DFT results

According to r²SCAN, Bi<sub>2</sub>Ge<sub>2</sub>Te<sub>5</sub> [P3m1] has a magnetization M of 0.00 μB per atom. According to r2SCAN+U, Rb<sub>3</sub>VBr<sub>3</sub>Cl<sub>2</sub> [P6<sub>3</sub>/mcm] has a largest atomic magnetic moment of 2.61 μ_B, a magnetisation μ<sub>0M</sub> of 0.00 T and a FM stabilisation energy against the most favourable competing order of -16 meV per magnetic atom. At the r²SCAN level, NaVO(PO<sub>4</sub>) [P2<sub>1</sub>/c] shows a largest atomic magnetic moment of 0.72 μ_B, a magnetisation μ<sub>0M</sub> of 0.00 T and a FM stabilisation energy against the most favourable competing order of -2 meV per magnetic atom. At the AFQMC on cohesion (with the RPA's size correction) level, BeAlON [Pca2<sub>1</sub>] shows an AFQMC cohesive energy of 5.91 eV atom⁻¹ and a fraction of the cohesive energy due to electron correlation of 29 %. According to r2SCAN+U, elpasolite Cs<sub>2</sub>KCoF<sub>6</sub> (remark: the magnetic order is undecided) has a largest atomic magnetic moment of 3.16 μ_B, a magnetisation μ<sub>0M</sub> of 0.26 T and a FM stabilisation energy against the most favourable competing order of 0.0 meV per magnetic atom. At the HSE level, 2H-MoTe<sub>2</sub> shows a calculated VBM–CBM gap of 1.20 eV. In experiments on it, the band gap is 1.0 eV (2H). At the r2SCAN+U level, KO [I4/mmm] shows a magnetization M of 0.50 μB per atom. According to r2SCAN+U+rVV10, RbMoCl<sub>3</sub> [C2/c] has a calculated min. direct gap of 3.03 eV. At the r2SCAN+rVV10 level, HgPSe<sub>3</sub> [P-31m] shows an E<sub>form</sub> of -0.17 eV atom⁻¹. At the GGA-PBE level, Cs<sub>2</sub>KAgF<sub>6</sub> [Fm-3m] shows a magnetization M of 0.00 μB per atom. According to r²SCAN, LiOsMoO6 [P321] has an E<sub>form</sub> of -1.74 eV atom⁻¹. At the GGA-PBE level, BaF<sub>2</sub> [P2<sub>1</sub>/m] shows a calculated min. direct gap of 5.98 eV. When BaF2 (fluorite, Fm-3m) is measured, the smallest direct gap is 11.0 eV (single crystal, Γ15-Γ1 interband transition, above exciton peak, reflection spectra). According to r²SCAN, Cu<sub>3</sub>O<sub>4</sub> [Pnnm] has a largest atomic magnetic moment of 0.25 μ_B, a magnetisation μ<sub>0M</sub> of 0.15 T, an abs((N_↑ − N_↓)/(N_↑ + N_↓)) at E<sub>F</sub> of 95 % and a FM stabilisation energy against the most favourable competing order of 11 meV per magnetic atom. According to r²SCAN, Sr<sub>7</sub>NbSi<sub>2</sub>N<sub>9</sub> [P2<sub>1</sub>/m] has a density ρ of 4.73 g/cm3, an energy relative to competing phases of -10 meV per atom and an energy of cohesion of 5.00 eV atom⁻¹. At the r2SCAN+U level, LiMnMo<sub>2</sub>ReO<sub>11</sub> [P3] shows an E<sub>form</sub> of -1.99 eV atom⁻¹. According to r2SCAN+U, K<sub>2</sub>CoCl<sub>2</sub>F<sub>4</sub> [C2/m] (remark: the magnetic order is undecided) has a largest atomic magnetic moment of 1.05 μ_B, a magnetisation μ<sub>0M</sub> of 0.00 T and a FM stabilisation energy against the most favourable competing order of 0.0 meV per magnetic atom. According to r²SCAN, Nb<sub>3</sub>Si [I-4] (no spin) has a volume per atom of 17.0 Å3/atom. Experiment gives Nb3Si (Pm-3m) a volume of 18.79 Å³/atom (diffraction). At the r²SCAN level, VW<sub>4</sub>Si<sub>2</sub>B [I4/mcm] shows an E<sub>form</sub> of -0.31 eV atom⁻¹. According to GGA-PBEsol, MoFe<sub>3</sub> [P6<sub>3</sub>/mmc] has an E<sub>form</sub> of 0.02 eV atom⁻¹. At the DD-r2SCANH with spin-orbit coupling level, NaPb<sub>2</sub>IO<sub>6</sub> [Fm-3m] shows a calculated VBM–CBM gap of 4.60 eV. At the HSE level, LiLu<sub>2</sub>NbO<sub>6</sub> [P2<sub>1</sub>] shows an E<sub>form</sub> of -3.18 eV atom⁻¹. At the HSE06+D3 level, BiCuS<sub>2</sub> [P2<sub>1</sub>/m] shows an E<sub>form</sub> of -0.28 eV atom⁻¹. In experiments on BiCuS2 (Pnma), the formation enthalpy is -138.2 kJ/mol (298 K, EMF). At the GGA-PBE level, CsCu<sub>3</sub>O<sub>2</sub> [P-3m1] shows a density ρ of 4.38 g/cm3, an energy relative to competing phases of -36 meV per atom and an energy of cohesion of 3.66 eV atom⁻¹. According to r²SCAN, TiInSn [Pbam] (no spin) has a calculated VBM–CBM gap of 0.00 eV.